DFT results

According to r2SCAN+U+rVV10, RbCo2MnBr8 (space group R-3) has a volume of 28.9 Å³/atom.
According to DFT-r2SCAN, Na3Sc2ZrS6 (space group No. 12) has a volume of 20.0 Å³/atom.
At the r2SCAN+rVV10 level, antiferroelectric NH4H2PO4 shows a volume of 9.6 Å³/atom. When it is measured, the volume is 8.85 Å³/atom (diffraction).
According to DFT-r2SCAN, HfIrZnAl (space group No. 216) has a volume of 15.7 Å³/atom.